crystal	space group	system	functional	remark	result	lab value
InGaSe3	C2/m	neutral Ga-on-In antisite, 30-atom cell	HLE16	-	calculated largest energy gap near the Fermi level 1.107 eV; calculated highest occupied to lowest unoccupied eigenvalue gap 1.107 eV	-
ordered CdSe0.75Te0.25	P-4m2	neutral tellurium-site vacancy, 32-atom supercell	r²SCAN+D3(BJ)-ATM	doubtful	calculated largest energy gap near the Fermi level 1.259 eV; calculated highest occupied to lowest unoccupied eigenvalue gap 1.259 eV	-
Zn4Cd3O7	R3m	neutral zinc-site vacancy (site 3 of 4), 42-atom supercell	HSE06	doubtful: the moment doesn't fit the electron count, so bands are partly filled on this k-mesh	calculated largest energy gap near the Fermi level 0.710 eV; calculated highest occupied to lowest unoccupied eigenvalue gap 0.000 eV; M_tot per cell 1 μB; largest atomic spin magnetic moment 0.403 μB	-
CaLa2O4	Fd-3m	-	r²SCAN50	-	calculated largest energy gap near the Fermi level 8.428 eV; calculated highest occupied to lowest unoccupied eigenvalue gap 8.428 eV	-
ordered Mg0.5Cd0.25Zn0.25O	I-42m	-	GAM	-	calculated largest energy gap near the Fermi level 1.627 eV; calculated highest occupied to lowest unoccupied eigenvalue gap 1.627 eV	-
Ta2O5 (ditantalum pentoxide)	Pmmn	vanadium substituting for tantalum, 6.25% V-doped	HISS+SOC	-	calculated largest energy gap near the Fermi level 4.008 eV; calculated highest occupied to lowest unoccupied eigenvalue gap 4.008 eV	undoped Ta2O5 (phase not stated): band gap = 3.9 eV
ZrS2Br2	-	neutral zirconium-site vacancy in a sheet, 30-atom supercell	HSE06	-	calculated largest energy gap near the Fermi level 2.284 eV; calculated highest occupied to lowest unoccupied eigenvalue gap 0.258 eV	-
AuAgK4P2	C2/m	neutral phosphorus-site vacancy, 32-atom supercell	r²SCAN+D3(BJ)	-	calculated largest energy gap near the Fermi level 1.014 eV; calculated highest occupied to lowest unoccupied eigenvalue gap 0.000 eV	-
SnHfSr2O6	P21/c	neutral tin-on-strontium antisite defect, 40-atom supercell	rev-vdW-DF2	-	calculated largest energy gap near the Fermi level 3.586 eV; calculated highest occupied to lowest unoccupied eigenvalue gap 3.586 eV	-
layered perovskite distrontium titanate	-	barium substituting for strontium, 1 in every 10 substituted	MN15	-	calculated largest energy gap near the Fermi level 5.299 eV; calculated highest occupied to lowest unoccupied eigenvalue gap 5.299 eV	undoped Sr2TiO4 (I4/mmm): band gap = 3.25 eV (powder, photoelectrochemical photocurrent spectrum)
ordered GaTe0.375Se0.125S0.5	P1	neutral tellurium interstitial, 32-atom supercell	GW (G0W0 from PBEsol)	-	calculated largest energy gap near the Fermi level 1.195 eV; calculated highest occupied to lowest unoccupied eigenvalue gap 1.195 eV	-
MgZn2O3	Pm	-	HSE06	-	calculated largest energy gap near the Fermi level 3.114 eV; calculated highest occupied to lowest unoccupied eigenvalue gap 3.114 eV	MgZn2O3 (alloy, P63mc): band gap = 3.99 eV (film, optical transmission)
ordered Y3Sc0.5In0.5N4	P2/m	neutral indium-on-yttrium antisite defect (site 3 of 4), 32-atom supercell	PBEsol	-	calculated largest energy gap near the Fermi level 0.724 eV; calculated highest occupied to lowest unoccupied eigenvalue gap 0.724 eV	-
Zn4Cd2MgS7	Cm	chlorine substituting for sulfur (site 6 of 7), 1 in every 14 substituted	PBEsol	-	calculated largest energy gap near the Fermi level 1.392 eV; calculated highest occupied to lowest unoccupied eigenvalue gap 0.000 eV	-
SnPb2SrTe4	P4/mmm	neutral hydrogen interstitial, 32-atom supercell	r2SCAN	-	calculated largest energy gap near the Fermi level 0.239 eV; calculated highest occupied to lowest unoccupied eigenvalue gap 0.000 eV	-
ordered Cd0.6Zn0.4S0.2Se0.8	Cm	neutral selenium interstitial, 30-atom supercell	PBEsol	-	calculated largest energy gap near the Fermi level 0.487 eV; calculated highest occupied to lowest unoccupied eigenvalue gap 0.487 eV	-